Q: What does r2SCAN+rVV10 give for K₂PtI₄ in P4/mmm?
A: The mean atomic volume is 40.5 A^3/atom.

Task: estimate the r2SCAN+D4 result for (NHS₄Cl₂)(Cl₂) in P1.
Answer: mean atomic volume 25.4 A^3/atom

Task: estimate the GGA-PBE result for TiNb in Pm3̄m.
Answer: mean atomic volume 17.4 A^3/atom

Task: estimate the r2SCAN+U result for vanadium monoxide in R3m.
Answer: mean atomic volume 10.1 A^3/atom
When VO (Fm-3m) is measured, the volume is 8.57 Å³/atom (diffraction).

Q: What does r2SCAN+rVV10 give for cesium tin bromide in Pna2₁?
A: The mean atomic volume is 38.0 A^3/atom.

Task: estimate the r2SCAN+U result for RbTiF₅ in P2₁.
Answer: mean atomic volume 15.9 A^3/atom

Q: What does r²SCAN give for Gd2Ni2Pb in P4/mbm?
A: The mean atomic volume is 20.7 A^3/atom.

Task: estimate the r²SCAN result for Rb₂Pt₃O₈ in C2/m.
Answer: mean atomic volume 16.1 A^3/atom